Formation energy: calculated and measured

YbOCl (R-3m)
- calculated, r²SCAN+rVV10: -3.15 eV/atom
- calculated, r2SCAN meta-GGA: -3.067 eV/atom
- measured: -229.9 kcal/mol, or -3.323 eV/atom (formation enthalpy, 298.15 K)

ε-FeSi (P213)
- calculated, HSE06 hybrid DFT: -0.104 eV/atom
- calculated, DFT (PBEsol): -0.625 eV/atom
- calculated, PBE0: -0.121 eV/atom
- measured: -80.33 kJ/mol, or -0.4163 eV/atom (formation enthalpy, 298 K)

NdSb (Fm-3m)
- calculated, the RPA on formation and cohesion (on r²SCAN's orbitals): -1.19 eV/atom
- calculated, r2SCAN meta-GGA: -1.449 eV/atom
- calculated, r²SCAN+rVV10: -1.447 eV/atom
- measured: -58.8 kcal/mol, or -1.27 eV/atom (formation enthalpy, NaCl type)

KHg (P-1)
- calculated, r2SCAN meta-GGA: -0.266 eV/atom
- measured: -54.4 kJ/mol, or -0.282 eV/atom (formation enthalpy)
- measured: -56.1 kJ/mol, or -0.291 eV/atom (formation enthalpy)

hexagonal CsCdBr3
- calculated, DFT (PBE): -1.371 eV/atom
- calculated, HSE06 hybrid DFT: -1.47 eV/atom
- calculated, r2SCAN meta-GGA: -1.605 eV/atom
- measured: -743 kJ/mol, or -1.54 eV/atom (formation enthalpy, powder, 298.1 K, solution calorimetry)

hexagonal FeSe (P63/mmc)
- calculated, DFT (PBE): -0.087 eV/atom
- calculated, r2SCAN meta-GGA: -0.259 eV/atom
- calculated, DFT (PBEsol): -0.129 eV/atom
- measured: -75 kJ/mol, or -0.39 eV/atom (formation enthalpy, NiAs type, 298 K)

cubic Mg3P2
- calculated, DFT (PBE): -0.698 eV/atom
- calculated, DFT-LDA: -0.691 eV/atom
- calculated, DFT (PBEsol): -0.659 eV/atom
- measured: -464.6 kJ/mol, or -0.9631 eV/atom (formation enthalpy, 298 K, relative to white phosphorus)

Pb3O2Br2 (Pnma)
- calculated, r2SCAN meta-GGA: -1.251 eV/atom
- calculated, r²SCAN+rVV10: -1.26 eV/atom
- measured: -738.06 kJ/mol, or -1.0928 eV/atom (formation enthalpy)